Computed values

- hexagonal KSrCO$_3$F [P-6m2]: LDA calculated min. direct gap 3.871 eV [experimental value: optical gap = 6.36 eV (single crystal, UV transmission cut-off wavelength)]
- α-GeTe [R3m]: r2SCAN+rVV10 calculated min. direct gap 0.717 eV
- cubic SrF$_2$, under biaxial strain of +1.6% in the (110) plane, other dimensions fixed: r2SCAN calculated min. direct gap 7.542 eV
- rhombohedral In$_3$AlO$_6$ [R3], ε$_{biax}$ = +1.2% in the (10-10) plane: PBE0@PBE calculated min. direct gap 3.736 eV
- rock salt CaS [Fm-3m], under biaxial strain of +1.5% in the (001) plane, other dimensions fixed: GW (G₀W₀@LDA) calculated min. direct gap 5.140 eV [experimental value: unstrained CaS (NaCl type, Fm-3m): smallest direct gap = 5.34 eV (single crystal, 2 K, direct gap at X point)]
- rhombohedral YAlO$_3$ [R-3c]: GW (G₀W₀@PBEsol) calculated min. direct gap 7.281 eV
- trigonal Ge$_2$SbScS$_5$ [P3m1]: rev-vdW-DF2 calculated min. direct gap 0.833 eV
- Al3BN4 [P-43m], +1.2% biaxial strain in the (001) plane: GW (G₀W₀@PBEsol) calculated min. direct gap 4.534 eV
- SnO2 [P42/nmc], on the lattice of ZrO2: vdW-DF-cx calculated min. direct gap 0.780 eV [experimental value: unstrained SnO2 (P42/mnm): band gap = 3.6 eV (bulk)]
- WO3 [P4/nmm], +3% uniaxial strain along [110], other dimensions held: GW (G₀W₀@PBE) calculated min. direct gap 0.996 eV [experimental value: unstrained WO3 (P21/c): smallest direct gap = 3.5 eV (direct optical gap, photoelectrochemical)]
- LiF [Fm-3m], -0.8% uniaxial strain along [001]: PBEsol calculated min. direct gap 9.166 eV [experimental value: unstrained LiF (Fm-3m): band gap = 13.7 eV (single crystal, optical absorption)]
- GeTiO4 [Cmmm]: r2SCAN calculated min. direct gap 1.712 eV
- tetragonal HfSnO$_4$ [P-4m2], pressure: 20 GPa: AM05 calculated min. direct gap 2.546 eV
- rhombohedral KPt$_2$S$_3$ [R-3m]: AM05 calculated min. direct gap 1.204 eV
- orthorhombic CsTlBrF$_2$ [Imm2], -1% [001] uniaxial strain: GLLB-SC calculated min. direct gap 3.984 eV
- tetragonal LiBeP [P4/nmm]: r2SCAN calculated min. direct gap 2.015 eV